Computed values

Q: What does r2SCAN+D3(BJ) give for TiPt2Se4Te2 (P-3m1)?
A: The magnetic moment is 0.03 Bohr magnetons per atom.

Task: estimate the HSE06 result for Cu4Si (I4/m).
Answer: formation energy from the elements -0.05 eV atom⁻¹

Task: estimate the r2SCAN result for RbCaSbI6 (P312) ((0001) in-plane biaxial strain of -0.75%).
Answer: volume per atom 48.6 Å^3/atom

Q: What does r2SCAN give for BaMg2As2O8 (R-3) (P = 3 GPa)?
A: The min. optical phonon freq. at Γ (imag. as negative) is 96.68 cm-1, the direction-averaged optical dielectric constant is 3.062, the directionally averaged long-wavelength refractive index is 1.750 and the optical birefringence (extraordinary minus ordinary) is -0.019.

Q: What does LDA give for Fe2Pd3Au (P4/mmm)?
A: The computed energy band gap is 0.00 eV.

Task: estimate the WC result for BaNiF6 (R-3m).
Answer: volume per atom 13.4 Å^3/atom

Q: What does AM05 give for ZrTiRu2N4 (Pmmm) (remark: doubtful: it includes the strain energy of another functional's geometry)?
A: The formation energy from the elements is -0.78 eV atom⁻¹.

Task: estimate the HSE06@PBE result for MgGeN2 (R-3m) (+1% uniaxial strain along [11-20]).
Answer: computed minimum direct band gap 4.060 eV
As measured, MgGeN2 (Pna21) has a band gap of 4.28 eV (film, optical transmittance).

Q: What does HSE12s+SOC give for Ti4GeSi7 (P4mm)?
A: The computed energy band gap is 0.00 eV.

Task: estimate the optB86b-vdW result for MnPb2 (I4/mcm) (shear strain of +3% between the [110] and [001] directions).
Answer: magnetic moment 0.00 Bohr magnetons per atom

Q: What does r2SCAN give for LaAgSe2 (P2/m)?
A: The mean bond length between the La site and its 6 nearest neighbours is 3.019 Å.

Task: estimate the PBEsol result for LiZn2GaS4 (I-42m) (at 5 GPa).
Answer: volume per atom 18.1 Å^3/atom